Formula	Space group	System	Theory	Remark	Result	experiment
hexagonal ordered Ba0.5Sr0.5O	P-6m2	(1,1) superlattice	HSE	-	bulk modulus B0 81 GPa	-
Ti2AgAu	Pmm2	1 + 1 superlattice	MS2	-	total magnetic moment per atom 0.60 μB/atom	-
tetragonal GePt2SiSr	P4/nmm	-	vdW-DF-cx	doubtful: it includes the strain energy of another functional's geometry	formation energy -0.88 eV per atom	-
rhombohedral Bi2Hg4Sr	R-3m	-	MS-B86bl	-	mean density of states in a window of roughly ±0.4 eV centred on EF 0.339 states/eV per atom	-
Ti3MoCu2	P4/mmm	-	r²SCAN	-	theoretical band gap 0.00 eV	-
cubic titanium(IV) selenide	Fd-3m	-	r²SCAN	-	volume 22.6 Å^3/atom	TiSe2 (P-3m1): volume = 21.60 Å³/atom (diffraction)
SrMg2P2	I4/mmm	-	r²SCAN	-	mh* (harmonic average over directions) 0.501 m₀	-
gallium monoselenide	-	2D sheet, double layer, interlayer rotation 180°, Se–Se eclipsed across the interface	HSE06+D3	-	theoretical band gap 2.45 eV	-
tetragonal GeNdPt2Si	I4mm	(1,1) superlattice	MACE-MPA-0 (machine-learned potential)	-	volume 18.5 Å^3/atom	-
tetragonal FePt2W	P4/mmm	-	HISS	-	total magnetic moment per atom 0.87 μB/atom	-
Hf2Ir3	I4/mmm	-	TM	-	mean density of states in a window of roughly ±0.4 eV centred on EF 0.747 states/eV per atom	-
monoclinic BHfZr	P2/c	(2,2) superlattice	r²SCAN	-	formation energy -0.51 eV per atom	-